Computed values

Compound  Symmetry  Functional  Result  observed
YVO4  No. 125  PET-OMat-S (machine-learned potential)  average lattice thermal conductivity at 300 K 4.316 W/(m·K); κph(300 K) perpendicular to the c axis 4.056 W/(m·K); κL along the c axis at 300 K 4.836 W/(m·K); lattice thermal conductivity (κxx + κyy + κzz)/3 at 300 K with one isotope per element 4.320 W/(m·K)  YVO4 (I41/amd): thermal conductivity 9.5 W/(m K) (single crystal, along c, undoped, approximate literature average), thermal conductivity 8.9 W/(m K) (in the basal plane, 295 K, quasi-one-dimensional flash method)
Ta2NbC2N  No. 8  r2SCAN  avg. distance from N to its 6 NNs 2.255 Å; avg. distance from C to its 6 NNs 2.253 Å  -
LiSr2LaSe4  No. 10  PBEsol  harmonic average of the effective mass of holes over crystal directions 0.707 mₑ; G_VRH 26.19 GPa; modulus of elasticity (Hill average) 65.89 GPa; VRH Poisson's ratio 0.258; longitudinal wave velocity of the polycrystalline aggregate 4.102 km/s  -
FeSi2  P4/mmm  r2SCAN  lattice parameter a 2.680 Å; c-axis lattice parameter 5.107 Å; density 5.072 g/cm³; mean nearest-neighbour distance 2.340 Å; avg. distance from Si to its 5 NNs 2.345 Å  a = 2.68, c = 5.18 Å (tetragonal), density 4.99 g/cm³ (ferdisilicite (tetragonal))
BaHfN2  No. 129  LDA  enthalpy of formation -1.63 eV per atom  -
RbNaMg2As2  No. 99  TPSS  enthalpy of formation -0.68 eV per atom  -
MgNi3S4  P-43m  r2SCAN  enthalpy of formation -0.41 eV per atom  -
Ba2MgS2I2  No. 139  r2SCAN  enthalpy of formation -2.16 eV per atom  -